{"compound": "C54 TiSi₂", "space_group": "Fddd", "system": "+1% uniaxial strain along [001]", "expt.": "TiSi2 (Fddd): a = 4.8, b = 8.27, c = 8.55 Å (quoted from Rosenkranz and Frommeyer, on the paper's own axes); unstrained TiSi2 (Fddd): density 4.07 g/cm³", "method": "PBE", "unit-cell parameter a [Å]": 4.795, "b lattice parameter [Å]": 8.264, "unit-cell edge length c [Å]": 8.643, "mass density [g/cc]": 4.036, "mean distance to the closest neighbouring atom [Å]": 2.557, "minimum first-shell distance around Si [Å]": 2.549}
{"compound": "tetragonal InLiO", "space_group": "P4/mmm", "method": "PBEsol", "unit-cell parameter a [Å]": 2.981, "unit-cell edge length c [Å]": 4.459, "mass density [g/cc]": 5.772, "mean distance to the closest neighbouring atom [Å]": 2.148}
{"compound": "monoclinic FeCoW₂O₈", "space_group": "P2", "system": "+2% biaxial strain in the (001) plane", "method": "PBE", "unit-cell parameter a [Å]": 4.794, "b lattice parameter [Å]": 5.852, "unit-cell edge length c [Å]": 4.898, "mass density [g/cc]": 7.377, "mean distance to the closest neighbouring atom [Å]": 1.904, "minimum first-shell distance around Co [Å]": 2.069}
{"compound": "tetragonal Ga₂S₂Te", "space_group": "I4₁md", "method": "PBEsol", "unit-cell parameter a [Å]": 7.078, "unit-cell edge length c [Å]": 10.16, "mass density [g/cc]": 4.323, "mean distance to the closest neighbouring atom [Å]": 2.361, "minimum first-shell distance around Ga [Å]": 2.311, "longest Ga–X distance (X = first-shell neighbor) [Å]": 2.562}
{"compound": "cubic Zr₆RhCo₆In₁₆", "space_group": "Fm3̄m", "method": "PBE", "unit-cell parameter a [Å]": 13.08}
{"compound": "orthorhombic ordered Hf₀.₅Ti₀.₅O₂", "space_group": "P2₁2₁2", "system": "-3% biaxial strain in the (001) plane", "expt.": "unstrained Hf0.5Ti0.5O2 (Pbcn): density 7.21 g/cm³", "method": "PBE", "unit-cell parameter a [Å]": 4.590, "b lattice parameter [Å]": 4.961, "unit-cell edge length c [Å]": 5.863, "mass density [g/cc]": 7.223, "mean distance to the closest neighbouring atom [Å]": 1.945, "minimum first-shell distance around O [Å]": 1.885}
{"compound": "tetragonal Au₄MnO₄", "space_group": "I4̄2m", "system": "-0.75% uniaxial strain along [001]", "method": "PBE", "unit-cell parameter a [Å]": 8.377, "unit-cell edge length c [Å]": 4.188, "mass density [g/cc]": 10.25, "mean distance to the closest neighbouring atom [Å]": 1.982, "minimum first-shell distance around O [Å]": 1.669, "longest O–X distance (X = first-shell neighbor) [Å]": 1.669}
{"compound": "orthorhombic ordered W₀.₅Mo₀.₅Te₂", "space_group": "Pmmn", "system": "+0.75% uniaxial strain along [001]", "method": "rVV10", "unit-cell parameter a [Å]": 3.593, "b lattice parameter [Å]": 14.21, "unit-cell edge length c [Å]": 6.281, "mass density [g/cc]": 8.182, "mean distance to the closest neighbouring atom [Å]": 2.767, "minimum first-shell distance around Mo [Å]": 2.765}
{"compound": "orthorhombic CoNiSi₂", "space_group": "Pmn2₁", "system": "+1% biaxial strain in the (100) plane", "method": "PBE", "unit-cell parameter a [Å]": 3.104, "b lattice parameter [Å]": 5.274, "unit-cell edge length c [Å]": 5.859, "mass density [g/cc]": 6.017, "mean distance to the closest neighbouring atom [Å]": 2.284, "minimum first-shell distance around Co [Å]": 2.298}
{"compound": "monoclinic W₃Mo₂CrN₆", "space_group": "C2/m", "system": "+1.2% biaxial strain in the (001) plane", "method": "PBE", "unit-cell parameter a [Å]": 12.47, "b lattice parameter [Å]": 2.898, "unit-cell edge length c [Å]": 7.460, "mass density [g/cc]": 12.01, "mean distance to the closest neighbouring atom [Å]": 2.152, "minimum first-shell distance around N [Å]": 2.125}
{"compound": "orthorhombic IrRu₃", "space_group": "Cmmm", "system": "at 4 GPa", "method": "r²SCAN", "unit-cell parameter a [Å]": 2.708, "b lattice parameter [Å]": 4.579, "unit-cell edge length c [Å]": 9.161, "mass density [g/cc]": 14.48, "mean distance to the closest neighbouring atom [Å]": 2.645, "mean bond length between the Ru site and its 14 nearest neighbours [Å]": 2.829}
{"compound": "CdZn2O3", "space_group": "Imm2", "system": "+2% biaxial strain in the (001) plane", "method": "PBEsol", "unit-cell parameter a [Å]": 3.378, "b lattice parameter [Å]": 10.25, "unit-cell edge length c [Å]": 4.583, "mass density [g/cc]": 6.096, "mean distance to the closest neighbouring atom [Å]": 2.011, "minimum first-shell distance around Zn [Å]": 1.973}